Computed values

Sc3SiTe2 [C2/m], (010) surface, 18.0 Å film by r²SCAN+SOC -> work function φ 3.7 eV
Ge3SiC4 [P-6m2, no. 187], neutral germanium interstitial (Ge_i), calculated in a cell of 32 atoms by r²SCAN+D3(BJ) -> calculated E_LUMO − E_HOMO 0.000 eV
MgAg2Cu [I4/mmm, no. 139], (100) face, d_slab = 4.0 Å by DFT-r2SCAN -> mean nearest-neighbor separation 2.653 Å, slab thickness between the outermost nuclei 2.752 Å, minimum nearest-neighbour distance 2.653 Å
BaSrGa4O8 [Imm2, no. 44], neutral oxygen vacancy defect (Vac_O) (site 1 of 3), 28-atom cell, chemical potentials of the pure elements by DFT-PBEsol -> formation energy E_f 3.9 eV
AgZn3InS5 [P1], Bi substituting for S (site 2 of 10), 1 in 20 by vdW-DF2 -> net spin magnetic moment per cell 1 μ_B, largest atomic spin magnetic moment 0.287 μ_B
PtTe [R-3m, no. 166], magnesium incorporated on the platinum sublattice (Mg_Pt), 12.5% Mg-doped by optB88-vdW -> D(E) averaged from about 0.4 eV below to about 0.4 eV above EF 0.510 states/eV per atom
Mg2Al2Se5 [P-3m1, no. 164], sheet, layer count 2 by HSE06+D3 -> cleavage energy 0.2 J/m2
Y3IrPd2Al3 [P31m], Pt substituting for Pd, 1 in 6 by r²SCAN-L -> D(E) averaged from about 0.4 eV below to about 0.4 eV above EF 0.691 states/eV per atom
Rh7Sn [Fm-3m, no. 225], germanium incorporated on the tin sublattice (Ge_Sn), on 1 of 4 sublattice sites by DFT-PBEsol -> D(E) averaged from about 0.4 eV below to about 0.4 eV above EF 1.083 states/eV per atom
V2WSi3Ge3 [C2, no. 5] by MACE-MPA-0 (machine-learned potential) -> bulk modulus B 200 GPa
Ca4PbTe5 [I4/mmm], (110) surface, 9.5 Å film by DFT (LDA) -> EA 3.7 eV
Ruddlesden–Popper Sr4Ti3O10, bromine incorporated on the oxygen sublattice (Br_O) (site 1 of 4), 5% Br-doped by DFT-r2SCAN (remark: doubtful: the moment doesn't fit the electron count, so bands are partly filled on this k-mesh) -> calculated largest eigenvalue gap in the neighborhood of the Fermi level 2.280 eV, calculated E_LUMO − E_HOMO 0.000 eV [expt.: Sr4Ti3O10 (I4/mmm): band gap = 3.39 eV (film, 49.3 nm, in the basal plane, ellipsometry and reflectivity)]